Y3Co4 in Immm, #71 by DFT (r2SCAN) → compression modulus 85 GPa
ScAsTe in P4/nmm, #129 by r2SCAN+rVV10 → compression modulus 76 GPa
V3S4 in C2/m, #12 by r2SCAN+U → compression modulus 83 GPa
zircon-type ScVO4 in I4_1/amd, #141 by DFT (r2SCAN) → compression modulus 165 GPa [measured: bulk modulus 178 GPa (zircon, 300 K, high-pressure powder XRD)]
Zr7Ir3 in P63mc by DFT (r2SCAN) → compression modulus 123 GPa
cubic Sr2ZnMoO6, spin polarisation off by DFT (r2SCAN) → compression modulus 152 GPa
Ba3SrMg2Si4O14 in Cm by DFT (r2SCAN) → compression modulus 91 GPa
Ba2RhO4 in I4/mmm, #139 by DFT (r2SCAN) → compression modulus 119 GPa
ilmenite-type CuVO3 in R-3, #148 by r2SCAN+U → compression modulus 147 GPa
K2NaAs in P6_3/mmc, #194 by DFT (r2SCAN) → compression modulus 18 GPa
SrV3O9 in C222_1, #20 by r2SCAN+U → compression modulus 29 GPa
SmMoFe11 in Imm2, #44 by DFT (r2SCAN) → compression modulus 138 GPa
two-layer pseudowollastonite (CaSiO3) in C2/c by DFT (r2SCAN) → compression modulus 89 GPa [measured: bulk modulus 76 GPa (single crystal, single-crystal XRD in diamond anvil cell to 13.6 GPa)]
Hf2MoIr in Fm-3m by DFT (r2SCAN) → compression modulus 201 GPa
Ti2SnN in P6_3/mmc, #194 by DFT (r2SCAN) → compression modulus 140 GPa
umangite (Cu3Se2) by DFT (r2SCAN) → compression modulus 83 GPa
LaScGe in I4/mmm, #139 by DFT (r2SCAN) → compression modulus 65 GPa
galena (PbS) in Fm-3m by DFT (r2SCAN) → compression modulus 58 GPa [measured: bulk modulus 58.6 GPa (295 K, Voigt-Reuss-Hill average of measured elastic constants)]
Ba2MnO4 in I4/mmm, #139 by DFT (r2SCAN) → compression modulus 109 GPa
Li6Zr2O7 in C2/c, #15 by DFT (r2SCAN) → compression modulus 117 GPa
SmCrTeO6 in P-31c, #163 by r2SCAN+U → compression modulus 158 GPa
Mn2V3O8 in Pca2_1, #29 by r2SCAN+U → compression modulus 139 GPa
MnPd15Sn4 in P4/mmm, #123 by DFT (r2SCAN) → compression modulus 165 GPa
ZrMnSi2 in Immm, #71 by DFT (r2SCAN) → compression modulus 134 GPa